mBEEF gives hexagonal NbNi3 [#194] a formation energy from the elements of -0.28 eV atom⁻¹. In the lab, NbNi3 (Pmmn) shows a formation enthalpy of -130 kJ/mol (give or take 0.049, by calorimetry). hybrid DFT (HSE06) gives hexagonal Ti6CuTeSe [#174] a formation energy from the elements of -0.51 eV atom⁻¹.